Within r2SCANh, pyrochlore Sm2Zr2O7 (remark: without LO-TO splitting) is found to have a top zone-centre optical mode of 774 cm⁻¹.
Within r2SCANh, NaN3 (R-3m) (remark: without LO-TO splitting) is found to have a top zone-centre optical mode of 2223 cm⁻¹.
Sr12Al14O33 (I-4, No. 82) was studied in PBE0 (remark: without LO-TO splitting), where its top zone-centre optical mode equals 916 cm⁻¹.
Within r2SCANh, cubic LaAlO3 (Pm-3m) (remark: without LO-TO splitting) is found to have a top zone-centre optical mode of 671 cm⁻¹.
CaVO2 (R-3m, No. 166) was studied in r2SCAN+U (remark: without LO-TO splitting), where its top zone-centre optical mode equals 488 cm⁻¹.
Within r2SCAN meta-GGA, SrVO2(PO4) (P21/c, No. 14) (remark: without LO-TO splitting) is found to have a top zone-centre optical mode of 1143 cm⁻¹.
Zn2MnPd2O8 (C2/m, No. 12) was studied in r2SCAN meta-GGA (remark: without LO-TO splitting), where its top zone-centre optical mode equals 678 cm⁻¹.
Within r2SCANh, CaAlSiO4F (C2/c, No. 15) (remark: without LO-TO splitting) is found to have a top zone-centre optical mode of 992 cm⁻¹.
Experimentally, SrO (Fm-3m) has a highest zone-centre phonon of 224.2 cm⁻¹ (TO mode). Within PBE0, SrO (Pm-3m, No. 221) (remark: without LO-TO splitting) is found to have a top zone-centre optical mode of 121 cm⁻¹.
Tl6TeS2 (P31m) was studied in r2SCAN+rVV10 (remark: without LO-TO splitting), where its top zone-centre optical mode equals 183 cm⁻¹.
Within PBE0, Dy2MgTiO6 (P21/c, No. 14) (remark: without LO-TO splitting) is found to have a top zone-centre optical mode of 716 cm⁻¹.
LiLa3Ti2O9 (P21/c, No. 14) was studied in r2SCANh (remark: without LO-TO splitting), where its top zone-centre optical mode equals 747 cm⁻¹.
Within r2SCANh, Ba3In2O6 (I4/mmm, No. 139) (remark: without LO-TO splitting) is found to have a top zone-centre optical mode of 577 cm⁻¹.
Within r2SCANh, LaPaSe4 (R-3m, No. 166) (remark: without LO-TO splitting) is found to have a top zone-centre optical mode of 199 cm⁻¹.
Within r2SCANh, AgNO3 (R3m, No. 160) (remark: without LO-TO splitting) is found to have a top zone-centre optical mode of 1372 cm⁻¹.
Within r2SCANh, Ca4Bi2O9 (P-3c1, No. 165) (remark: without LO-TO splitting) is found to have a top zone-centre optical mode of 624 cm⁻¹.
Within r2SCANh, Ag2CdGeS4 (Pmn21, No. 31) (remark: without LO-TO splitting) is found to have a top zone-centre optical mode of 396 cm⁻¹.
Within r2SCAN+U, Ba2CoSi2O7 (P-421m) (remark: without LO-TO splitting) is found to have a top zone-centre optical mode of 986 cm⁻¹.
orthorhombic Y2TiO5 was studied in r2SCANh (remark: without LO-TO splitting), where its top zone-centre optical mode equals 876 cm⁻¹.
Within r2SCAN+rVV10, K2ZnTe2 (Ibam, No. 72) (remark: without LO-TO splitting) is found to have a top zone-centre optical mode of 190 cm⁻¹.
CaHfBr6 (R-3) was studied in PBE0 (remark: without LO-TO splitting), where its top zone-centre optical mode equals 206 cm⁻¹.
In experiments on Mg2TiO4 (alloy, Fd-3m), the highest zone-centre phonon is 728 cm⁻¹ (Raman spectroscopy). Mg2TiO4 (P4122, No. 91) was studied in r2SCANh (remark: without LO-TO splitting), where its top zone-centre optical mode equals 742 cm⁻¹.
BaV2O6 (C222, No. 21) was studied in DFT-LDA (remark: without LO-TO splitting), where its top zone-centre optical mode equals 1000 cm⁻¹.
Within HSE06 hybrid DFT, Li2Zr12O25 (P1, No. 1) (remark: without LO-TO splitting) is found to have a top zone-centre optical mode of 908 cm⁻¹.
Within r2SCAN+rVV10, Na2In2GeSe6 (Cc) (remark: without LO-TO splitting) is found to have a top zone-centre optical mode of 301 cm⁻¹.
Within r2SCANh, CuBSeS (Cc, No. 9) (remark: without LO-TO splitting) is found to have a top zone-centre optical mode of 648 cm⁻¹.
Tb3GaO6 (Cmc21, No. 36) was studied in r2SCANh (remark: without LO-TO splitting), where its top zone-centre optical mode equals 685 cm⁻¹.
Within r2SCAN+rVV10, Ba5Sb2O2 (P4/mmm) (remark: without LO-TO splitting) is found to have a top zone-centre optical mode of 359 cm⁻¹.
ordered Mg0.25Zn0.75Se (I-42m, No. 121) was studied in r2SCANh (remark: without LO-TO splitting), where its top zone-centre optical mode equals 297 cm⁻¹.
Within r2SCANh, LuCuTe2 (P3m1) (remark: without LO-TO splitting) is found to have a top zone-centre optical mode of 167 cm⁻¹.
Within HSEsol, Cs2AgNbS4 (Fddd) (remark: without LO-TO splitting) is found to have a top zone-centre optical mode of 453 cm⁻¹.
Within r2SCAN meta-GGA, PaV3O6 (R3, No. 146) (remark: without LO-TO splitting) is found to have a top zone-centre optical mode of 558 cm⁻¹.